Simulation summary

With r2SCAN+rVV10, we obtain for C17H20O2 (P-1) an average volume per atom of 8 Å³/atom.
Calculations on V(SO4)F3 (Pbcn) with r2SCAN+rVV10 yield an average volume per atom of 14 Å³/atom.
Calculations on NbWIr6 (P-6m2) with r²SCAN yield an average volume per atom of 15 Å³/atom.
With r²SCAN, we obtain for GdRuO4 (P-1) an average volume per atom of 12 Å³/atom.
Calculations on Zr2Au3 (I4/mmm) with r²SCAN yield an average volume per atom of 19 Å³/atom.
Calculations on KCuAlF6 (Pnma) with r²SCAN yield an average volume per atom of 13 Å³/atom.
Calculations on La4NiCu3 (Pm) with r²SCAN yield an average volume per atom of 24 Å³/atom.
With r2SCAN+U, we obtain for Fr2RbMnO4 (Imm2) an average volume per atom of 24 Å³/atom.
Calculations on SrAs2 (P21/c) with r2SCAN+rVV10 yield an average volume per atom of 27 Å³/atom.
With r²SCAN, we obtain for Sc2ZrRh5Si2 (P4/mbm) an average volume per atom of 16 Å³/atom.
With r2SCAN+rVV10, we obtain for Y7FeI12 (R-3) an average volume per atom of 36 Å³/atom.
With r²SCAN, we obtain for Pt5Sb (Cmmm) an average volume per atom of 16 Å³/atom.
With r2SCAN+rVV10, we obtain for CsSn3Br7 (C2/m) an average volume per atom of 33 Å³/atom.
With r²SCAN, we obtain for NaBaRu2O8 (C2/m) an average volume per atom of 16 Å³/atom.
Calculations on PbMn2O6 (P-31m) with r2SCAN+U yield an average volume per atom of 11 Å³/atom.
Calculations on Sr2Rh4PtB4 (Fmmm) with r²SCAN yield an average volume per atom of 14 Å³/atom.
With r²SCAN, we obtain for Ba6Pt2In (C2/m) an average volume per atom of 40 Å³/atom.
Calculations on C12H14BrCuN2 (P-1) with r2SCAN+rVV10 yield an average volume per atom of 10 Å³/atom.
Calculations on NaZn2GaBr6 (C2/c) with r2SCAN+rVV10 yield an average volume per atom of 30 Å³/atom.
Calculations on Ba5SnBi2 (Pnma) with r2SCAN+rVV10 yield an average volume per atom of 44 Å³/atom.
With r²SCAN, we obtain for Sc2AuGa3 (Pmm2) an average volume per atom of 18 Å³/atom.
With r2SCAN+rVV10, we obtain for Rb3SmDy2S6 (C2/m) an average volume per atom of 27 Å³/atom.
With r²SCAN, we obtain for burpalite (Na2CaZrSi2O7F2) an average volume per atom of 13 Å³/atom. In experiments on it, the volume is 12.78 Å³/atom (diffraction).
With r²SCAN, we obtain for La3Ir3Sb4 (I-43d) an average volume per atom of 25 Å³/atom.